{"formula": "grossular (Ca3Al2Si3O12)", "xc": "HSE06+D3", "elastic stiffness constant C33 [GPa]": 338, "elastic stiffness constant C44 [GPa]": 107, "elastic stiffness constant C66 [GPa]": 107, "lab value": "C44 = 105 GPa (295 K, Brillouin scattering)"}
{"formula": "PbHfO3", "sg": "Pbam", "xc": "r²SCAN+rVV10", "elastic stiffness constant C33 [GPa]": 270, "elastic stiffness constant C44 [GPa]": 78.7, "elastic stiffness constant C66 [GPa]": 88.6}
{"formula": "chalcopyrite CdSnAs2", "xc": "hybrid DFT (HSE06)", "elastic stiffness constant C33 [GPa]": 77.0, "elastic stiffness constant C44 [GPa]": 36.3, "elastic stiffness constant C66 [GPa]": 35.0}
{"formula": "cubic BaTiO3", "xc": "hybrid DFT (HSE06)", "elastic stiffness constant C33 [GPa]": 321, "elastic stiffness constant C44 [GPa]": 138, "elastic stiffness constant C66 [GPa]": 138, "lab value": "C44 = 108 GPa (cubic, single crystal, paraelectric phase)"}
{"formula": "KNbO3", "sg": "Pm-3m", "xc": "r²SCAN0", "elastic stiffness constant C33 [GPa]": 463, "elastic stiffness constant C44 [GPa]": 111, "elastic stiffness constant C66 [GPa]": 111, "lab value": "C44 = 90 GPa (cubic perovskite)"}
{"formula": "rhombohedral Sb", "xc": "PBE0", "elastic stiffness constant C33 [GPa]": 33.7, "elastic stiffness constant C44 [GPa]": 34.6, "elastic stiffness constant C66 [GPa]": 36.5, "lab value": "C33 = 44.8 GPa (trigonal, single crystal, 298 K), C44 = 39.3 GPa (single crystal, 295 K), C66 = 34.2 GPa (single crystal, ultrasonic pulse echo)"}
{"formula": "CsCl-type TiCo", "xc": "PBE+D3", "elastic stiffness constant C33 [GPa]": 268, "elastic stiffness constant C44 [GPa]": 74.3, "elastic stiffness constant C66 [GPa]": 74.3, "lab value": "C44 = 68 GPa (rectangular parallelepiped resonance)"}
{"formula": "perovskite CaSnO3", "xc": "r²SCANh", "elastic stiffness constant C33 [GPa]": 276, "elastic stiffness constant C44 [GPa]": 84.3, "elastic stiffness constant C66 [GPa]": 103}
{"formula": "LaPdBi", "sg": "F-43m", "xc": "DFT (PBE)", "elastic stiffness constant C33 [GPa]": 122, "elastic stiffness constant C44 [GPa]": 28.0, "elastic stiffness constant C66 [GPa]": 28.0}
{"formula": "C11b MoSi2", "xc": "vdW-DF-cx", "elastic stiffness constant C33 [GPa]": 510, "elastic stiffness constant C44 [GPa]": 200, "elastic stiffness constant C66 [GPa]": 198, "lab value": "C33 = 514 GPa (C11b, single crystal, 0 K values), C44 = 207 GPa (C11b, single crystal, 0 K values), C66 = 193.6 GPa"}
{"formula": "sphene (CaTiSiO5)", "sg": "C2/c", "xc": "B3LYP", "elastic stiffness constant C33 [GPa]": 257, "elastic stiffness constant C44 [GPa]": 60.8, "elastic stiffness constant C66 [GPa]": 77.9}
{"formula": "zircon (ZrSiO4)", "xc": "optB86b-vdW", "elastic stiffness constant C33 [GPa]": 454, "elastic stiffness constant C44 [GPa]": 104, "elastic stiffness constant C66 [GPa]": 45.9, "lab value": "C33 = 489.3 GPa (zircon, single crystal, 298 K, nonmetamict), C44 = 113.1 GPa (single crystal, 295 K, adiabatic), C66 = 49 GPa (single crystal, 295 K, adiabatic)"}
{"formula": "corundum-type V2O3", "xc": "revPBE", "elastic stiffness constant C33 [GPa]": 327, "elastic stiffness constant C44 [GPa]": 122, "elastic stiffness constant C66 [GPa]": 81.6, "lab value": "C33 = 316 GPa (high-temperature metallic phase, 298 K), C44 = 80 GPa (high-temperature metallic phase, 273 K)"}
{"formula": "perovskite KZnF3", "xc": "r²SCAN+rVV10", "elastic stiffness constant C33 [GPa]": 153, "elastic stiffness constant C44 [GPa]": 37.5, "elastic stiffness constant C66 [GPa]": 37.5, "lab value": "C44 = 38.1 GPa"}
{"formula": "hexagonal HfB2", "xc": "optB88-vdW", "elastic stiffness constant C33 [GPa]": 441, "elastic stiffness constant C44 [GPa]": 252, "elastic stiffness constant C66 [GPa]": 256}
{"formula": "thiospinel ZnCr2S4", "xc": "B3LYP", "elastic stiffness constant C33 [GPa]": 136, "elastic stiffness constant C44 [GPa]": 55.1, "elastic stiffness constant C66 [GPa]": 55.1}
{"formula": "B2 Bi2 O7 Zn1", "sg": "Pba2", "xc": "B3LYP", "elastic stiffness constant C33 [GPa]": 168, "elastic stiffness constant C44 [GPa]": 54.0, "elastic stiffness constant C66 [GPa]": 49.0}
{"formula": "body-centered cubic K", "xc": "RPBE", "elastic stiffness constant C33 [GPa]": 3.6, "elastic stiffness constant C44 [GPa]": 2.4, "elastic stiffness constant C66 [GPa]": 2.4, "lab value": "C44 = 1.88 GPa (bcc, single crystal, 295 K, adiabatic)"}
{"formula": "zinc-blende CdS", "sg": "F-43m", "xc": "hybrid DFT (HSE06)", "elastic stiffness constant C33 [GPa]": 73.3, "elastic stiffness constant C44 [GPa]": 27.4, "elastic stiffness constant C66 [GPa]": 27.4}
{"formula": "Ru", "xc": "HSE06+D3", "elastic stiffness constant C33 [GPa]": 823, "elastic stiffness constant C44 [GPa]": 242, "elastic stiffness constant C66 [GPa]": 251, "lab value": "C33 = 624.2 GPa (hcp, single crystal, 298 K, adiabatic), C44 = 181 GPa (hcp, 300 K), C66 = 191.3 GPa (hcp, single crystal, 173 K)"}
{"formula": "B1 Fe1 O4 Pb1", "sg": "Pnma", "xc": "revPBE+D3", "remark": "D3 may have made this false", "elastic stiffness constant C33 [GPa]": 138, "elastic stiffness constant C44 [GPa]": 62.8, "elastic stiffness constant C66 [GPa]": 30.9}
{"formula": "rock-salt BaSe", "xc": "hybrid DFT (HSE06)", "elastic stiffness constant C33 [GPa]": 85.3, "elastic stiffness constant C44 [GPa]": 16.7, "elastic stiffness constant C66 [GPa]": 16.7}
{"formula": "B12 Zr1", "sg": "Fm-3m", "xc": "HSEsol", "elastic stiffness constant C33 [GPa]": 465, "elastic stiffness constant C44 [GPa]": 275, "elastic stiffness constant C66 [GPa]": 275, "lab value": "C44 = 265 GPa (low-temperature measurement)"}
{"formula": "matlockite-type BaClF", "xc": "revPBE", "elastic stiffness constant C33 [GPa]": 48.0, "elastic stiffness constant C44 [GPa]": 15.7, "elastic stiffness constant C66 [GPa]": 16.7, "lab value": "C33 = 65.6 GPa (sound velocities), C44 = 20.4 GPa (sound velocities), C66 = 23.8 GPa (sound velocities)"}
{"formula": "rock-salt NaCl", "sg": "Fm-3m", "xc": "BEEF-vdW", "elastic stiffness constant C33 [GPa]": 49.4, "elastic stiffness constant C44 [GPa]": 13.2, "elastic stiffness constant C66 [GPa]": 13.2, "lab value": "C44 = 12.75 GPa (halite, single crystal, 290 K), C66 = 12.8 GPa (single crystal)"}
{"formula": "cubic RbBH4", "sg": "F-43m", "xc": "vdW-DF3-opt2", "elastic stiffness constant C33 [GPa]": 40.0, "elastic stiffness constant C44 [GPa]": 5.4, "elastic stiffness constant C66 [GPa]": 5.4}
{"formula": "Ba4 O10 Ru3", "sg": "Cmce", "xc": "r²SCAN+D3", "elastic stiffness constant C33 [GPa]": 168, "elastic stiffness constant C44 [GPa]": 52.5, "elastic stiffness constant C66 [GPa]": 45.8}
{"formula": "wulfenite (PbMoO4)", "xc": "BEEF-vdW", "elastic stiffness constant C33 [GPa]": 79.7, "elastic stiffness constant C44 [GPa]": 22.8, "elastic stiffness constant C66 [GPa]": 30.9, "lab value": "C33 = 92 GPa (ultrasound velocities), C44 = 26.4 GPa (experiment of Gabrielyan 1975), C66 = 33.7 GPa (single crystal)"}
{"formula": "InNbO4", "sg": "P2/c", "xc": "vdW-DF2", "elastic stiffness constant C33 [GPa]": 250, "elastic stiffness constant C44 [GPa]": 64.3, "elastic stiffness constant C66 [GPa]": 43.4}
{"formula": "Al2SiO4(OH)2", "sg": "Pnma", "xc": "B3LYP", "elastic stiffness constant C33 [GPa]": 278, "elastic stiffness constant C44 [GPa]": 104, "elastic stiffness constant C66 [GPa]": 95.8}
{"formula": "Cl4 Cu1 Rb2", "sg": "Cmce", "xc": "DFT (PBEsol)", "elastic stiffness constant C33 [GPa]": 25.1, "elastic stiffness constant C44 [GPa]": 13.5, "elastic stiffness constant C66 [GPa]": 5.5}
{"formula": "antifluorite Mg2Sn", "xc": "r²SCANh", "elastic stiffness constant C33 [GPa]": 91.2, "elastic stiffness constant C44 [GPa]": 40.2, "elastic stiffness constant C66 [GPa]": 40.2, "lab value": "C44 = 36.6 GPa (sound velocities)"}